First-principles data

Formula	Space group	Case	Functional	Remark	Result	measured
LiOH	P4/nmm	+0.75% uniaxial strain along [100]	PBE+D3(BJ)	-	static dielectric constant ε<sub>0</sub> 7.0	-
InGaTlSb3	Imm2	-	PBEsol	-	formation energy per atom 0.01 eV per atom	-
Si<sub>2</sub>CGe	P-4m2	under uniaxial strain of -1% in the [100] direction	PBE	doubtful	E<sub>strain</sub> -1.045 meV/atom	-
NaY2ScS4	C2/m	-1.5% uniaxial strain along [010]	PBE	-	a-axis lattice constant 12.85 Å; unit cell dimension b 3.814 Å; cell length c 6.782 Å; density 3.806 g/cm3; ⟨d<sub>NN</sub>⟩ 2.692 Å; shortest Na nearest-neighbour distance 2.757 Å	-
W2Mo	P-3m1	-0.75% biaxial strain in the (0001) plane	PET-MAD-S 1.6 (machine-learned potential)	-	min. optical phonon freq. at Γ (imag. as negative) 162.2 cm-1	-
strontium hafnate (SrHfO<sub>3</sub>)	R3m	-	PBEsol	-	total-energy difference E − E_P4mm 0.06 meV/atom	-
Zr<sub>2</sub>NSe	P4/mmm	-	SevenNet-0 (machine-learned potential)	-	min. optical phonon freq. at Γ (imag. as negative) -219.7 cm-1	-
CoNiGe2	Pmc21	-	LDA	-	d<sub>max</sub> from Co to its first coordination shell 2.812 Å	-
C14 Zn<sub>2</sub>Ti	-	-	PET-OMAD-S (machine-learned potential)	-	formation energy per atom -0.21 eV per atom	-
CsNaCl2	Cmcm	-	PET-OMat-S (machine-learned potential)	-	min. optical phonon freq. at Γ (imag. as negative) 23.57 cm-1	-
V<sub>2</sub>Sc<sub>2</sub>GeSi	P4mm	under uniaxial strain of +2% in the [100] direction	PBEsol	-	net magnetization 0.09 Bohr magnetons per atom	-
gallium(II) selenide (GaSe)	-	2D form	PET-OMAD-S (machine-learned potential)	-	min. optical phonon freq. at Γ (imag. as negative) 48.97 cm-1	-
Ga3AlP4	Amm2	-1.5% biaxial strain in the (001) plane	PBEsol	-	computed smallest valence-to-conduction band gap at the same k-point 1.530 eV	-
Sn<sub>2</sub>CO<sub>2</sub>	I-4m2	-	PBE+D3(BJ)	doubtful: the cell is unstable against strain in DFT	elastic constant C<sub>11</sub> 218.1 GPa; elastic constant C<sub>12</sub> 55.28 GPa; elastic constant C<sub>13</sub> 46.06 GPa; elastic constant C<sub>33</sub> 98.13 GPa; elastic constant C<sub>44</sub> -46.15 GPa	-
MoWB	P3m1	-	PBE	-	D(E) averaged from about 0.2 eV below to about 0.2 eV above E<sub>F</sub> 0.402 states/eV per atom; average Fermi velocity 5.793 10⁵ m/s	-
Al<sub>3</sub>NiCo	R3m	-1% biaxial strain parallel to (0001)	PBEsol	-	a-axis lattice constant 2.700 Å; cell length c 31.25 Å; density 5.014 g/cm3; ⟨d<sub>NN</sub>⟩ 2.489 Å; shortest Co nearest-neighbour distance 2.436 Å; d<sub>max</sub> from Co to its first coordination shell 2.700 Å	-
ordered Ga<sub>0.4</sub>Al<sub>0.6</sub>Sb	Cm	-4.5% biaxial strain parallel to (001)	HSE06@PBE	-	computed smallest valence-to-conduction band gap at the same k-point 1.378 eV	-
R8 Si	R-3	-	SevenNet-0 (machine-learned potential)	-	average volume per atom 18.2 Å³/atom	Si (Fd-3m): volume 20.02 Å³/atom (298 K, diffraction)
ordered AlP<sub>0.5</sub>Sb<sub>0.5</sub>	P3m1	-	MS2	-	directional harmonic mean hole mass ⟨1/m<sub>h</sub>*⟩⁻¹ 0.294 m0	-
InPS<sub>4</sub>	I-4	under uniaxial strain of +3% in the [100] direction	PBE	-	cell length c 8.972 Å; density 2.858 g/cm3; ⟨d<sub>NN</sub>⟩ 2.138 Å; shortest In nearest-neighbour distance 2.525 Å; d<sub>max</sub> from In to its first coordination shell 2.529 Å; mean transverse strain ε<sub>trans</sub> -0.576 %	unstrained InPS4 (tetragonal, I-4): c = 9 Å, density 3.177 g/cm³ (calculated from X-ray cell)
Ga4SeTe5	R-3m	on the lattice of Sb4SeTe5	rev-vdW-DF2	-	computed bandgap energy 0.00 eV	-
cubic BaTiO3	Pm-3m	-	LDA	-	average volume per atom 12.2 Å³/atom	volume 13.61 Å³/atom (diffraction)
Pt<sub>3</sub>ZrSi<sub>3</sub>Ge	Pm	at 4 GPa	PBEsol	-	average volume per atom 15.4 Å³/atom	-
Hg4SSeTe2	R3m	-	PET-OMAD-S (machine-learned potential)	without LO-TO splitting	highest Γ-point phonon frequency 236 cm-1	-